We ran PBEsol on In2AlAs2Sb (P3m1) and found that its formation energy per atom is -0.18 eV/atom. We ran WC on ZrW2TiSi4 (Pm) (+3% shear strain between [010] and [001]) and found that its density of states within about 0.2 eV of the Fermi energy is 0.635 states/eV per atom. We ran PBEsol on PtAg3 (Pm-3m) (biaxial ε_∥ = +1.5%, (001) plane) and found that its min. optical phonon freq. at Γ (imag. as negative) is 107.3 cm^-1. We ran r2SCAN on a two-dimensional structure of Al2SeS and found that its calculated minimum direct band gap is 3.025 eV. When beta-quartz GeO2 (P6_222) is calculated with PBE0, the calculated E_gap is 5.44 eV. In experiments on GeO2 (rutile, P42/mnm), the band gap is 4.68 eV (10 K, optical absorption). We ran MACE-MPA-0 (machine-learned potential) on K2NiF4-type Ba2RuO4 (I4/mmm) (+1% uniaxial strain along [100]) and found that its elastic strain energy is 0.444 meV per atom and its applied uniaxial stress (σ > 0 for tension) is 0.891 GPa. We ran HSE06 on CdMn2Te3 (P3m1) ([0001] axis strained uniaxially by +2%) and found that its largest single-site spin moment (m_max) is 4.433 μB. When B2 CoGa (Pm-3m) (+3% biaxial strain in the (110) plane, other dimensions held) is calculated with WC, the density of states within about 0.2 eV of the Fermi energy is 0.687 states/eV per atom and the ⟨v_F⟩ is 2.543 10⁵ m/s. We ran LAK on SnC7 (P-43m) and found that its electron band mass is 0.41 mₑ. When AlB3N4 (P-6m2) is calculated with MACE-MPA-0+D3(BJ) (machine-learned potential), the atomic volume is 10.6 Å3/atom. We ran PBE on ScFeGe (P-62m) (biaxial ε_∥ = -1%, (10-10) plane) and found that its unit-cell parameter c is 3.928 angstrom, its density ρ is 6.033 g/cc, its average nearest-neighbor distance ⟨d_NN⟩ is 2.572 angstrom, its shortest center-to-vertex distance in the Ge coordination polyhedron is 2.434 angstrom, its maximum first-shell Ge–neighbour separation r_max is 2.765 angstrom and its strain along the (10-10) plane normal is 1.211 %. In the lab, unstrained ScFeGe (hexagonal Fe2P-type, P-62m) shows a = 6.541, c = 3.89 Å (single crystal, powder X-ray diffraction). We ran r²SCAN+D3(BJ)-ATM on MgZnO2 (P-3m1) (+2.4% strain along [11-20], no Poisson relaxation) and found that its hole effective mass m_h* harmonically averaged over directions is 1.333 mₑ, its elastic strain energy is 5.381 meV per atom and its applied uniaxial stress (σ > 0 for tension) is 7.420 GPa. We ran LDA on Sr2Pb2O3S (Fmm2) and found that its electron band mass is 0.32 mₑ. When 33R-SiC (R3m) is calculated with PET-OMat-S (machine-learned potential), the atomic volume is 10.5 Å3/atom. Experiment gives SiC (P3m1) a volume of 10.33 Å³/atom (diffraction). When wurtzite GaP (P6_3mc) is calculated with GFN1-xTB (tight binding), the Hill-averaged shear modulus G_H is 38.70 GPa, the modulus of elasticity (Hill average) is 97.82 GPa, the elastic constant C11 is 125.6 GPa, the elastic constant C12 is 46.57 GPa, the elastic constant C13 is 32.81 GPa and the elastic constant C33 is 146.4 GPa. Experiment gives GaP (F-43m) a shear modulus of 55.3 GPa (isotropic average of measured elastic constants) and a Young's modulus of 142 GPa. When PdNiGeSi (Pmc2_1) (biaxial ε_∥ = +2%, (001) plane) is calculated with RPBE, the density of states within about 0.2 eV of the Fermi energy is 0.312 states/eV per atom. When MnPtNi6 (P4/mmm) is calculated with LDA, the density of states within about 0.2 eV of the Fermi energy is 1.785 states/eV per atom, the spin polarisation of the electronic states near the Fermi level is -14.21 % and the largest single-site spin moment (m_max) is 2.690 μB. We ran LDA on HfSnTi2O8 (P2) (remark: doubtful) and found that its hole effective mass m_h* harmonically averaged over directions is 2.619 mₑ. We ran GW (G0W0@PBEsol) on SnC (P6_3mc) and found that its calculated E_gap is 1.41 eV. We ran MACE-MPA-0 (machine-learned potential) on Cd2ScAl3O8 (R-3m) (remark: without LO-TO splitting) and found that its highest Γ-point phonon frequency is 696 cm^-1. When LuTa3O9 (P2_1/m) (biaxial ε_∥ = -1.5%, (100) plane) is calculated with PBEsol, the elastic strain energy is 5.713 meV per atom and the mean in-plane stress (negative in compression) is -4.787 GPa. We ran PBE on BaSbCl (Cc) ([010] axis strained uniaxially by +0.5%) and found that its elastic strain energy is 0.024 meV per atom and its applied uniaxial stress (σ > 0 for tension) is 0.041 GPa. When Cd2SSe (P3m1) is calculated with HSE06@PBE, the calculated E_gap is 1.39 eV. We ran HSE06 on tetragonal BaTiO3 (P4mm) (-3% uniaxial strain along [001], other dimensions held) and found that its calculated E_gap is 3.23 eV. Experimentally, unstrained BaTiO3 (P4mm) has a band gap of 3.1 eV (powder, diffuse reflectance).